Compound & Space group & measured & Theory & Result \\
\hline
La$_3$TlZn$_2$ & P-3m1, #164 & - & GGA-PBEsol & volume 27 Å³ per atom \\
Pb$_3$S$_4$Zn & C2/m, #12 & - & GGA-PBEsol & calculated minimum direct energy gap 0.993 eV \\
clinocervantite (O$_2$Sb) & - & volume = 12.66 Å³/atom (diffraction) & r²SCAN & volume 13 Å³ per atom \\
CsNa$_2$RbSe$_2$ & P4mm, #99 & - & GGA-PBEsol & conduction-band effective mass 0.24 m_0 \\